How well do first-principles methods describe C4H6MnO6 (P212121)?

Volume: calculated: r²SCAN+U+rVV10 9.32 Å³/atom | lab: 9.54 Å³/atom (173 K, diffraction)